Simulation summary

NiAs-type IrSn (spin-paired calculation) was studied in r2SCAN meta-GGA, where its formation energy equals -0.25 eV/atom.
Within r²SCAN+rVV10, Fe2RuCl6 (space group P-1) is found to have a magnetic moment of 0.00 μB/atom.
orthorhombic RbMnCrSe$_{2}$ (space group Cccm) was studied in r2SCAN meta-GGA, where its calculated least direct gap equals 1.16 eV.
Measurements on NaMnF4 (P21/c) find a volume of 12.78 Å³/atom (diffraction). Within r2SCAN meta-GGA, monoclinic NaMnF$_{4}$ (space group P2$_{1}$/c) is found to have a volume of 12.8 Å³/atom.
Within r²SCAN+rVV10, orthorhombic BaSrI$_{3}$ (space group Cmc2$_{1}$) is found to have a magnetic moment of 0.00 μB/atom.
Within a learned potential, harmonic, on a structure that the potential relaxed and DFT didn't, tetragonal Mn$_{2}$CrF$_{6}$ (space group P4$_{2}$/mnm) is found to have a lowest optical phonon at Γ (negative if imaginary) by a learned potential of -318 cm⁻¹, a highest phonon at Γ without the LO shift by a learned potential of 486 cm⁻¹, a lowest phonon among the waves that double the cell (negative if imaginary) by a learned potential of -317 cm⁻¹, a most imaginary phonon (negative, or 0 if there is none) by a learned potential of -318 cm⁻¹ and a top of the phonon spectrum by a learned potential of 488 cm⁻¹.
Within HSE06 hybrid DFT, tetragonal BaMg$_{2}$Sb$_{2}$ (space group I4/mmm) is found to have a calculated band gap of 0.91 eV.
Within r²SCAN+rVV10, monoclinic PNS (space group Cc) is found to have a magnetic moment of 0.00 μB/atom.
Within r2SCAN meta-GGA, Ag2CdFe2S5 (space group Cmc21) is found to have a density of 4.59 g/cm³, an energy above competing phases of 32 meV/atom and a cohesive energy of 3.58 eV/atom.
Within r2SCAN meta-GGA, CsZn4As3 (space group #123) is found to have a magnetic moment of 0.00 μB/atom.
As measured, PtSe2 (1T, P-3m1) has a band gap of 0.62 eV (film, bilayer, scanning tunneling spectroscopy). Within DFT (PBEsol), 1T-platinum(IV) selenide is found to have a calculated band gap of 0.00 eV.
rhombohedral Eu$_{9}$O$_{6}$N$_{2}$Cl$_{2}$ (space group R-3m) was studied in DFT (PBE), where its formation energy equals -2.35 eV/atom.
Within r2SCAN meta-GGA, tetragonal GdPd$_{3}$H (space group P4mm) is found to have a mean binding energy of the H of -0.09 eV per atom, a swelling with the H, against the emptied crystal of 3.7 %, an energy above rivals with all the H removed of -157 meV per atom, an energy above rivals once emptied of H of -157 meV per atom and a mean binding energy of H of -0.09 eV.
Within r2SCAN meta-GGA, orthorhombic CsFeOS (space group Ima2) is found to have a density of 4.25 g/cm³, an energy above competing phases of -1 meV/atom and a cohesive energy of 4.23 eV/atom.
monoclinic Sc(CN$_{2}$)F (space group P2/m) was studied in r2SCAN meta-GGA, where its formation energy equals -1.75 eV/atom.
Within r2SCAN meta-GGA, cubic Tl$_{2}$InCrF$_{6}$ (space group Fm-3m) is found to have a magnetisation μ0M in r2SCAN of 0.00 T.
hexagonal LaNiAs (space group P6$_{3}$/mmc) was studied in DFT (PBE), where its volume equals 20.8 Å³/atom.
Experimentally, H2O (ice, P63/mmc) has an optical gap of 7.4 eV (ultraviolet absorption edge). Within HSE06 hybrid DFT, H2O (space group I41/amd) is found to have a calculated band gap of 7.53 eV.
Within AFQMC on cohesion (against r²SCAN), β-trilithium nitride is found to have a correction by AFQMC to the cohesive energy of 0.08 eV per atom.
Within r²SCAN+rVV10, orthorhombic Ba$_{2}$BiRhN$_{2}$ (space group Cmmm) (spin-paired calculation) is found to have a density of 6.57 g/cm³, a cohesive energy of 4.34 eV/atom and a states at Fermi level of 0.212 per eV per atom.
Within r2SCAN meta-GGA, orthorhombic W$_{3}$Fe$_{2}$SiC$_{3}$ (space group Amm2) is found to have a magnetic moment of 0.00 μB/atom.
hexagonal CaNi$_{2}$Zn$_{3}$ (space group P6/mmm) (spin-paired calculation) was studied in r2SCAN meta-GGA, where its bulk modulus equals 98 GPa.
cubic Rh$_{3}$Sb$_{2}$S$_{2}$ (space group I2$_{1}$3) was studied in r2SCAN meta-GGA, where its calculated band gap equals 0.00 eV.
Within optB86b-vdW, tetragonal YTi$_{3}$Se (space group P4/nmm) is found to have a formation energy of -0.65 eV/atom.
Within r2SCAN meta-GGA, triclinic AuCdSi$_{3}$As$_{5}$ (space group P1) is found to have a volume of 22.8 Å³/atom.
Within DFT (PBE), trigonal LaAuAs (space group P-3m1) is found to have a density of 9.36 g/cm³, an energy above competing phases of 72 meV/atom, a cohesive energy of 4.40 eV/atom and a states at Fermi level of 0.69 per eV per atom.
Measurements on NaBiS2 (alloy, Fm-3m) find a band gap of 1.4 eV (nanostructure, optical absorption). Within r²SCAN+rVV10, NaBiS2 (space group I41/amd) is found to have a calculated band gap of 1.01 eV.
tetragonal Ca$_{2}$FeAlPO$_{3}$ (space group P4/nmm) was studied in r2SCAN meta-GGA, where its magnetic moment equals 0.00 μB/atom.
orthorhombic Si$_{4}$H (space group Cmce) was studied in DFT (PBE), where its density equals 1.93 g/cm³, its energy above competing phases equals 17 meV/atom and its cohesive energy equals 4.08 eV/atom.
tetragonal Li$_{2}$CuVS$_{4}$ (space group P-42m) was studied in r²SCAN+rVV10, where its volume equals 20.8 Å³/atom.
Within r²SCAN+rVV10, CuAu-ordered CuInS2 (space group P-4m2) is found to have a magnetic moment of 0.00 μB/atom.
tetragonal LaIrSiP (space group P4/nmm) was studied in r2SCAN meta-GGA, where its density equals 7.95 g/cm³, its energy above competing phases equals 455 meV/atom, its cohesive energy equals 5.60 eV/atom and its states at Fermi level equals 0.51 per eV per atom.